formula & symmetry & case & experiment & method & remark & result \\
\hline
C10H10Cl2HgN6O2 & P-1 & at 4.5 GPa & - & DD-RSH-CAM & - & theoretical VBM–CBM gap 4.63 eV \\
intermetallic Pd4Cu3Ga & I4/mmm & - & - & r2SCAN & - & near-Fermi-level density of states (DOS, window half-width ≈ 0.2 eV) 0.243 states/eV per atom \\
intermetallic YFeCd5 & P4/mmm & -0.8% equibiaxial strain in (110) & - & r2SCAN & not the ground state & near-Fermi-level density of states (DOS, window half-width ≈ 0.4 eV) 0.603 states/eV per atom; max. atomic spin moment ms 2.850 Bohr magnetons \\
InTe2 (indium telluride) & P63/mmc & - & - & rVV10 & - & volume per atom 32.3 Å^3/atom \\
intermetallic Au3Mg4 & I4/mmm & - & - & PET-OMat-S (machine-learned potential) & - & volume per atom 18.9 Å^3/atom \\
LuGeNO2 & Imma & - & - & HSE06 & doubtful: it includes the strain energy of another functional's geometry & formation energy -1.83 eV atom⁻¹ \\
intermetallic AuCu2Al & P4/mmm & - & - & r2SCAN & - & density 10.66 g/cm^3; mean nearest-neighbour distance 2.673 Å; cell parameter a 3.781 Å; c-axis lattice parameter 3.826 Å; average distance from the Au site to its 12 nearest neighbors 2.684 Å \\
MoAl2SbO8 & Cmmm & - & - & PET-OMat-S (machine-learned potential) & not the ground state & bulk modulus B0 203 GPa \\
NiAl2S4 & C2/m & - & - & PET-OMat-S (machine-learned potential) & not the ground state & volume per atom 16.7 Å^3/atom \\
In2CuTiS4 & Amm2 & - & - & PBEsol & - & formation energy -0.52 eV atom⁻¹ \\
Co4Pt5Zn & P4/mmm & - & - & PBEsol & - & net magnetic moment μ 0.88 μB/atom \\
MnIr2Al4 & R-3m & - & - & MACE-MPA-0 (machine-learned potential) & - & G_VRH 74.46 GPa; VRH Young's modulus 193.0 GPa; elastic constant C11 280.3 GPa; elastic constant C12 118.8 GPa; elastic constant C13 82.57 GPa; elastic constant C33 292.1 GPa \\
Cs4CrGeBr12 & R-3m & ε = +3% along [0001], all other strain components zero & - & PBEsol & - & near-Fermi-level density of states (DOS, window half-width ≈ 0.4 eV) 0.792 states/eV per atom; spin polarization P close to the Fermi level 29.11 %; max. atomic spin moment ms 2.162 Bohr magnetons; E_strain 1.759 meV per atom; σ (uniaxial, tension positive) 0.533 GPa \\
Pb3Si3N8 & P-6 & +0.8% equibiaxial strain in (0001) & - & HSE06 & - & theoretical minimum direct band gap 1.226 eV; E_strain 1.314 meV per atom; mean in-plane stress σ∥ (positive = tensile) 2.066 GPa \\
SnBi2ZrO6 (tin bismuth zirconium oxide) & R3 & - & - & PBEsol & - & volume per atom 15.0 Å^3/atom \\
Bi2Si3O9 & P63/m & at 2 GPa & - & PBEsol & - & volume per atom 13.3 Å^3/atom \\
Cu2GeSe3 & Cc & uniaxially strained by +0.5% along [100] & Cu2GeSe3 (Cc): a = 6.77, b = 11.862, c = 6.771 Å (single crystal, 293 K, single-crystal X-ray diffraction, on the paper's own axes); unstrained Cu2GeSe3 (monoclinic): density = 5.622 g/cm³ (calculated from lattice parameters, X-ray) & PBEsol & - & cell parameter a 6.791 Å; b-axis lattice constant 11.74 Å; c-axis lattice parameter 6.811 Å; density 5.668 g/cm^3; mean nearest-neighbour distance 2.378 Å; minimum first-shell distance around Se 2.372 Å \\
Rb3Na3Cd6AsP5 & P31m & - & - & PBEsol & - & theoretical VBM–CBM gap 0.26 eV \\
ZrHfGaC (zirconium hafnium gallium carbide) & P3m1 & - & - & MACE-MPA-0 (machine-learned potential) & without LO-TO splitting & maximum zone-center phonon frequency (no LO-TO splitting) 455 cm⁻¹ \\
Zn8SeTe7 & Pmm2 & - & - & HISS & - & theoretical minimum direct band gap 2.340 eV; directional harmonic mean hole mass ⟨1/mh*⟩⁻¹ 0.248 mₑ \\
intermetallic HfMoNb & P4/nmm & - & - & PET-OMAD-S (machine-learned potential) & - & volume per atom 17.9 Å^3/atom \\
CdIn2SiO6 & R3 & uniaxially strained by +4.5% along [0001] & - & rMS-RPBEl & - & directional harmonic mean hole mass ⟨1/mh*⟩⁻¹ 2.229 mₑ \\
In2O3 (indium oxide) & C2/m & under biaxial strain of +3% in the (001) plane, other dimensions fixed & unstrained In2O3 (Ia-3): electron mass = 0.3 m_e (density-of-states) & PBEsol & - & average electron effective mass 0.11 mₑ \\
CdHg2Zn2S5 & R3m & at 8 GPa & - & r2SCAN & - & volume per atom 20.9 Å^3/atom \\